PET-OMAD-S (machine-learned potential) gives hafnium zirconium nitride (Hf5ZrN6) (C2/m, No. 12) (ε_biax = -3% in the (001) plane) an E_strain of 26.11 meV/atom and a mean biaxial stress (tension positive) of -11.69 GPa.
DFT (PBEsol) predicts that TaSi5C6 (P3m1, No. 156) (-2.4% biaxial strain in (11-20), no Poisson relaxation) has a calculated band gap of 0.00 eV.
In the lab, NiGe (Pnma) shows a volume of 13.40 Å³/atom (diffraction). PET-OMat-S (machine-learned potential) gives nickel germanide (NiGe) (Pmmn, No. 59) a cell volume per atom of 13.3 Å3/atom.
DFT (PBEsol) predicts that barium beryllium sulfide (BaBeS4) (P21/c, No. 14) has a hole effective mass m_h* harmonically averaged over directions of 0.414 m_e.
Experimentally, Ni (Fm-3m) has an ordered moment of 0.6 μB (fcc, for Ni, 0 K, neutron diffraction). AM05 gives fcc Ni a density of states N(E) averaged over approximately E_F ± 0.2 eV of 1.663 states/eV per atom, a mean Fermi velocity ⟨v_F⟩ of 2.857 10⁵ m/s, a DOS spin polarization near E_F of -79.21 % and a maximum local spin moment of 0.644 μB.
DFT (PBEsol) gives Bi4NO4Br (C2/m) (-4.5% uniaxial strain along [010]) a calculated band gap of 0.69 eV.
DFT (PBEsol) gives intermetallic PdAu (R-3m, No. 166) a cell volume per atom of 15.7 Å3/atom.
DFT (PBE) gives SrFeSnBi (I4/mmm) a density of states N(E) averaged over approximately E_F ± 0.2 eV of 1.052 states/eV per atom and a maximum local spin moment of 2.362 μB.
PW91 predicts that tungsten titanium silicide (WTi3Si4) (Pmm2, No. 25) (ε_biax = +0.5% in the (010) plane) has a density of states N(E) averaged over approximately E_F ± 0.2 eV of 0.497 states/eV per atom.
hybrid DFT (HSE06) predicts that Bi2SSeTe (P21/m) (remark: doubtful: it includes the strain energy of another functional's geometry) has an energy difference ΔE with respect to the R3m arrangement having 100% dissimilar-atom pairs of -1.280 meV/atom.
DFT (LDA) gives Pb3CGe2 (P3m1, No. 156) (remark: doubtful: it includes the strain energy of another functional's geometry) a formation energy per atom of 0.86 eV per atom.
vdW-DF-cx predicts that CaBGeN (P4/nmm, No. 129) has a calculated band gap of 0.00 eV.
DFT (PBE) predicts that Ni4GeSi3 (Pm, No. 6) (+2.25% shear, axes [001] and [100]) has a calculated band gap of 0.00 eV.
PET-MAD-S 1.6 (machine-learned potential) predicts that WC-type TaAs has a cell volume per atom of 17.3 Å3/atom.
SevenNet-l3i5 (machine-learned potential) gives TaGe2 (I4/mmm) (on the lattice of WGe2) (remark: without LO-TO splitting) an ω_max(Γ) of 243 cm^-1.
When Co0.5Zn0.5Fe2O4 (alloy, Fd-3m) is measured, the saturation moment per atom is 0.8286 μB (nanostructure, 4 K, VSM to 10 T). DFT (r2SCAN) gives cobalt zinc iron oxide (CoZnFe4O8) (F-43m, No. 216) a magnetic moment of 1.21 μ_B/atom.
PW91 predicts that α-Mg3Sb2 (ε_biax = -1% in the (10-10) plane) (remark: without LO-TO splitting) has an ω_max(Γ) of 250 cm^-1.
PBE+SOC gives A7 Sb (uniaxial ε_[0001] = +1.5%, ε_⊥ = 0) (remark: doubtful: the k-mesh, or the interpolation on it, may be too coarse) a density of states N(E) averaged over approximately E_F ± 0.2 eV of 0.064 states/eV per atom.
PET-OMat-S (machine-learned potential) predicts that iron cobalt nitride (Fe2Co2N) (P4/mmm, No. 123) (ε_biax = -2.4% in the (001) plane) has a cell volume per atom of 10.3 Å3/atom.
PET-OMAD-S (machine-learned potential) gives GeSi9C2 (Pm, No. 6) (+1% strain applied along the [100] axis) an E_strain of 0.836 meV/atom and an applied uniaxial stress (σ > 0 for tension) of 1.648 GPa.
revTPSS gives potassium scandium tin oxide (KScSn2O6) (Amm2, No. 38) an effective mass of electrons of 0.22 m_e.
As measured, unstrained Ge2N2O (Cmc21) has a volume of 13.68 Å³/atom (diffraction). DFT (PBEsol) predicts that Ge2N2O (Cmc21, No. 36) (ε_biax = -3.6% in the (100) plane) has a cell volume per atom of 13.2 Å3/atom.
DFT (PBEsol) gives BaRhAgIn2 (I4mm) a cell volume per atom of 24.5 Å3/atom.
Measurements on unstrained WO3 (P21/c) find a smallest direct gap of 3.5 eV (direct optical gap, photoelectrochemical). TPSS predicts that tetragonal WO3 (P4/nmm, No. 129) (ε_biax = +0.75% in the (001) plane) has a calculated minimum direct band gap of 0.683 eV.